Calculated properties

crystal	symmetry	system	expt.	method	remark	result
ordered Cd0.125Zn0.875S0.625Se0.375	#156	-	-	PET-OMat-S (machine-learned potential)	-	elastic tensor component C44 24.34 GPa; Hill-averaged Poisson ratio 0.299; longitudinal sound velocity vl (polycrystalline) 4.668 km/s; vt (polycrystal) 2.501 km/s; Debye temperature derived from elastic moduli 296.0 K
AlB2-type MgB2	-	-	-	SCAN+rVV10	-	D(E) averaged from about 0.2 eV below to about 0.2 eV above EF 0.218 states/eV per atom; average vF 8.677 10⁵ m/s
CdTl4Sb4S	#160	-	-	optB88-vdW	-	cell volume per atom 37 Å^3/atom
Be4SeO3	#215	-	-	r2SCANh	-	theoretical electronic band gap 2.8 eV
ZrIr2Cu	P4/mmm	-	-	HSE12s	-	Debye temperature derived from elastic moduli 360.2 K
SnPbGe3Si3	Pm	+1% biaxial strain in the (001) plane	-	r²SCAN	-	D(E) averaged from about 0.2 eV below to about 0.2 eV above EF 0.036 states/eV per atom; E_strain 2.239 meV atom⁻¹; average in-plane normal stress (+ tensile, − compressive) 1.413 GPa
NbRuZn	#194	-	-	HSE06	-	D(E) averaged from about 0.2 eV below to about 0.2 eV above EF 0.957 states/eV per atom
NiAs-type NiTe	#194	-	volume = 18.15 Å³/atom (diffraction)	PET-OMAD-S (machine-learned potential)	-	cell volume per atom 18 Å^3/atom
chalcopyrite ZnGeP2	-	-0.5% biaxial strain in the (110) plane	unstrained ZnGeP2 (I-42d): volume = 20.05 Å³/atom (diffraction)	HSE06	-	cell volume per atom 20 Å^3/atom
NaSnBr3	#36	+1.5% biaxial strain in the (010) plane, other dimensions held	-	r2SCAN+rVV10	-	average nearest-neighbor distance 2.868 Å; minimum first-shell distance around Sn 2.716 Å; longest Sn–X distance (X = first-shell neighbor) 3.298 Å
Pt2B	#58	-	-	MS-B86bl	-	formation energy from the elements -0.2 eV per atom
YScS2	#123	-	-	PBEsol	-	longitudinal sound velocity vl (polycrystalline) 6.326 km/s; vt (polycrystal) 3.449 km/s; Debye temperature derived from elastic moduli 430.4 K
VMoTaO6	P42nm	-	-	AM05	not the ground state	theoretical electronic band gap 0.0 eV
Ti4ZrC4	#87	-	-	MACE-MPA-0 (machine-learned potential)	-	formation energy from the elements -0.8 eV per atom
NaAgIn2Se3Te	#1	-	-	PBEsol+D3	-	me* 0.10 m₀
ordered AlTe0.5S0.5	#160	on the lattice of Ga2TeS	-	r²SCAN	-	lowest Γ-point phonon frequency excluding acoustic modes (imaginary reported as negative) 94.98 cm^-1
Ca8CdPd3	#89	-	-	r²SCAN	-	formation energy from the elements -0.4 eV per atom
TiCu3Zn4	#123	-	-	HSE06	without LO-TO splitting	maximum zone-center phonon frequency (no LO-TO splitting) 260 cm^-1
ordered Cs0.5RbNa1.5Bi	#166	-	-	vdW-DF3-opt2	-	cell volume per atom 44 Å^3/atom
AgGaS2	#12	-	AgGaS2 (I-42d): electronic permittivity = 5.7 (optical reflectivity); AgGaS2 (chalcopyrite, I-42d): refractive index = 2.32	r2SCAN+D3(BJ)-ATM	-	average electronic part of the relative permittivity 7.360; n∞ (orientational average) 2.713
ZnAl4Sb4S	#160	-	-	PET-OMat-S (machine-learned potential)	-	bulk modulus K 49 GPa
MgGa2	#227	-	MgGa2 (phase not stated): formation enthalpy = -34.2 kJ/mol, or -0.11815 eV/atom (referred to solid Mg and solid Ga)	MS-B86bl	-	formation energy from the elements -0.1 eV per atom
Ga5AlAs2Sb4	P3m1	on the lattice of Ga5AlP2Sb4	-	PBEsol	without LO-TO splitting	maximum zone-center phonon frequency (no LO-TO splitting) 340 cm^-1
TaNb2SiC4	#156	-	-	PET-OMat-S (machine-learned potential)	-	G_VRH 55.71 GPa; VRH-averaged elastic modulus E 152.3 GPa; elastic tensor component C11 276.2 GPa; elastic tensor component C12 129.9 GPa; elastic tensor component C13 140.6 GPa; elastic tensor component C33 350.4 GPa